First-principles data

Formula  Space group  System  Theory  Remark  Result  observed
SnS2 (tin disulfide)  P6_3/mmc  -  r2SCAN+D3(BJ)  doubtful: so small a gap may close between the k-points  theoretical electronic band gap 0.04 eV  SnS2 (hexagonal, P-3m1): band gap = 2.3 eV
RhPtCu6  P-6m2  biaxially strained by -1% in the (10-10) plane  DFT (PBE)  -  length of lattice vector c 4.230 angstrom; density 11.02 g/cm^3; nearest-neighbor distance averaged over all atoms 2.591 angstrom; minimum first-shell coordination distance d_min of Cu 2.576 angstrom; maximum first-shell Cu–neighbour separation r_max 2.731 angstrom; out-of-plane strain normal to (10-10) 1.269 %  -
IrWO5  I4mm  -  LAK  -  average DOS within approximately ±0.2 eV of the Fermi level 0.354 states/eV per atom  -
Y3Ni13B2  P6/mmm  external pressure of 4.5 GPa  PET-OMat-S (machine-learned potential)  -  V/N 12.4 A^3/atom  -
ZnO (zinc oxide)  F-43m  -  PW91  -  V/N 12.3 A^3/atom  ZnO (P63mc): volume = 11.90 Å³/atom (293 K, diffraction)
YNi2Si2  I4/mmm  +2.25% biaxial strain in the (001) plane, other dimensions held  MACE-MPA-0 (machine-learned potential)  -  energy relative to the unstrained structure 12.01 meV/atom; mean in-plane stress σ∥ (positive = tensile) 5.397 GPa  -
PtNiCu2Al4  Pmmm  -  PET-OMat-S (machine-learned potential)  -  formation enthalpy -0.51 eV/atom  -
1T-TiTe2  P-3m1  -2.4% biaxial strain in the (0001) plane  vdW-DF2  -  theoretical electronic band gap 0.00 eV  unstrained TiTe2 (P-3m1): band gap = 0 eV (metallic, no gap)
YScTa2O8  P2  -  DFT-LDA  -  average distance from the Sc site to its 8 nearest neighbors 2.311 angstrom  -
MnCoPt6  P4/mmm  +6.75% shear strain between [001] and [100]  DFT (PBEsol)  -  average DOS within approximately ±0.2 eV of the Fermi level 1.181 states/eV per atom; spin polarization around the Fermi energy -26.92 %; largest single-site spin moment (m_max) 3.674 μB; energy relative to the unstrained structure 25.84 meV/atom; shear stress σs 8.686 GPa  -
ordered Hf0.5Ti0.5Si  P2_1/m  biaxially strained by +2.4% in the (001) plane  DFT-LDA  -  average DOS within approximately ±0.2 eV of the Fermi level 0.298 states/eV per atom  -
NbMoRu2  P4/mmm  -  DFT (PBEsol)  -  lowest zone-center optical phonon frequency (negative if imaginary) 116.2 cm-1  -